NdPt2B (P6222): theory against experiment

Volume. In the lab it is 16.73 Å³/atom (diffraction). Calculations give 17.38 Å³/atom with PBE and 17.16 Å³/atom with r²SCAN.